Computed values

Q: What does PET-OMAD-S (machine-learned potential) give for NiCu$_{3}$ (space group Pm$\bar{3}$m)?
A: The cell volume per atom is 11.0 Å^3/atom.

Q: What does PBEsol give for Zn2GeSiN4 (space group Pc)?
A: The theoretical minimum vertical band gap is 2.413 eV.

Q: What does vdW-DF-C09 give for Ba3Ti2SnO9 (space group Pmm2) (+1.6% uniaxial strain along [100], other dimensions held)?
A: The theoretical energy band gap is 1.62 eV.

Q: What does PBE+D3(BJ) give for TiReSe$_{4}$ (space group P$\bar{6}$m2) (at 0.5 gigapascals)?
A: The cell volume per atom is 20.1 Å^3/atom.

Task: estimate the PBEsol result for α-SnTe.
Answer: cell volume per atom 31.1 Å^3/atom
Experiment gives SnTe (Fm-3m) a volume of 31.55 Å³/atom (diffraction).

Q: What does PET-MAD-S 1.6 (machine-learned potential) give for Se (space group Pm$\bar{3}$m)?
A: The cell volume per atom is 22.3 Å^3/atom.
In experiments on Se (P21/c), the volume is 28.47 Å³/atom (173 K, diffraction).

Q: What does HSE06@PBE give for a two-dimensional crystal of BiSb$_{3}$Se$_{4}$Te$_{2}$?
A: The theoretical minimum vertical band gap is 1.550 eV.

Task: estimate the AM05 result for D022 NbAl$_{3}$ (+2.25% shear deformation between [110] and [001]) (remark: without LO-TO splitting).
Answer: highest Γ-point phonon frequency 375 cm⁻¹

Q: What does PBEsol give for SnZnO$_{2}$ (space group P3m1)?
A: The lowest optical phonon frequency at Γ (imaginary shown as negative) is -30.34 cm⁻¹.

Task: estimate the PBE+D3(BJ) result for GeSc$_{2}$Se$_{2}$Te$_{2}$ (space group R3m).
Answer: density of states within about 0.2 eV of the Fermi energy 0.795 states/eV per atom

Task: estimate the SevenNet-0+D3(BJ) (machine-learned potential) result for Ga$_{6}$ScInN$_{8}$ (space group R$\bar{3}$m) (remark: without LO-TO splitting).
Answer: highest Γ-point phonon frequency 656 cm⁻¹

Q: What does GW (G₀W₀@PBE) give for alpha-PbO2-type SnO$_{2}$?
A: The theoretical minimum vertical band gap is 2.030 eV.
Experiment gives SnO2 (Pbcn) a band gap of 3.74 eV (film, optical transmission).

Task: estimate the r2SCAN result for B2 RuAl (space group Pm$\bar{3}$m).
Answer: ρ 8.019 g/cc, mean nearest-neighbour distance 2.583 Å, cell length a 2.982 Å and average of the 8 shortest interatomic distances from the Ru site 2.583 Å
In experiments on it, the density is 7.87 g/cm³ (CsCl type (B2), theoretical density) and a = 2.992 Å (quoted from Fleischer et al.).

Task: estimate the PW91 result for AuCdPb$_{8}$ (space group C222) (fixed AuCdIn$_{8}$ cell) (remark: doubtful).
Answer: density of states within about 0.2 eV of the Fermi energy 0.359 states/eV per atom

Task: estimate the PET-MAD-S 1.6 (machine-learned potential) result for ordered ZnSe$_{0.5}$Te$_{0.5}$ (space group P3m1) (biaxial ε$_{∥}$ = -1.5%, (11$\bar{2}$0) plane).
Answer: elastic strain energy 3.588 meV atom⁻¹ and mean biaxial stress (tension positive) -1.534 GPa

Q: What does PBEsol give for Cu2O3 (space group Pn-3m)?
A: The cell volume per atom is 10.0 Å^3/atom.